Computed values

compound; symmetry; system; functional; remark; top optical phonon [cm⁻¹]; expt.
C1 Si3; P21/m; -; r2SCAN; without LO-TO splitting; 812; -
Co2AgAl; P-6m2; -; EAM (force field); without LO-TO splitting; 299; -
O6 Sc1 Sn2 Ta1; Pmm2; -; MACE-MPA-0 (machine-learned potential); without LO-TO splitting; 739; -
Cu2O; Pn-3m; +2.4% biaxial strain in the (001) plane; rigid-ion Morse (force field); without LO-TO splitting; 728; unstrained Cu2O (cuprite, Pn-3m): highest zone-centre phonon = 605 cm⁻¹ (single crystal, infrared reflectance with Kramers-Kronig transformation)
Hf2ZrTiN4; R3m; -; SevenNet-0 (machine-learned potential); without LO-TO splitting; 533; -
Br4 La1 Li1; R-3m; -; PBE+D3(BJ); "doubtful; without LO-TO splitting"; 192; -
SnSi7; P3m1; on the lattice of GeSi7; GFN1-xTB (tight binding); without LO-TO splitting; 491; -
ordered Sn0.5Si1.5GeC; Cmm2; -; PET-OMAD-S (machine-learned potential); without LO-TO splitting; 736; -